ordered Mg₀.₅Cd₀.₂₅Zn₀.₂₅O (R3m, No. 160), pressure: 1.5 GPa by PET-OMat-S (machine-learned potential) → volume 11 Å³ per atom
WReS₂Se₂ (P6̄m2, No. 187) by PBE+D3(BJ) → volume 19 Å³ per atom
In4NAs2Sb (Pmm2) by PET-OMAD-S (machine-learned potential) → volume 26 Å³ per atom
Nb₃VSe₆ (P6₃22, No. 182) by PET-OMat-S (machine-learned potential) → volume 20 Å³ per atom
ScInGa₂O₆ (P3̄m1, No. 164) by MACE-MPA-0 (machine-learned potential) → volume 12 Å³ per atom
CrNbO₄ (I4₁md, No. 109) by PET-OMat-S (machine-learned potential) → volume 11 Å³ per atom
rock-salt TiN (Fm-3m) by SCAN → volume 9 Å³ per atom [observed: volume 9.51 Å³/atom (diffraction)]
NbAs (I4₁md, No. 109) by LDA → volume 17 Å³ per atom [observed: volume 17.39 Å³/atom (diffraction)]
ZrPdS₄ (P2/m, No. 10) by rVV10 → volume 21 Å³ per atom
GaVO₄ (Pmc2₁, No. 26) by PBE → volume 11 Å³ per atom
Ca₄SnAs (I4mm, No. 107) by PBE+D3 → volume 29 Å³ per atom
rhombohedral Sb (R-3m), -2.25% uniaxial strain along [1-100] by PBE → volume 32 Å³ per atom [observed: unstrained Sb (R-3m): volume 29.96 Å³/atom (4 K, diffraction)]
BaHgF2Cl2 (R-3m) by PBEsol → volume 25 Å³ per atom
WN (Fm-3m) by PBE → volume 10 Å³ per atom [observed: WN (P-6m2): volume 10.23 Å³/atom (diffraction)]
SbI₃ (P6₃, No. 173) by r²SCAN+D3(BJ) → volume 43 Å³ per atom [observed: SbI3 (R-3): volume 42.20 Å³/atom (diffraction)]
ordered GaTe₀.₅Se₀.₅ (P6₃mc, No. 186), -3% biaxial strain parallel to (0001) by r²SCAN+rVV10 → volume 26 Å³ per atom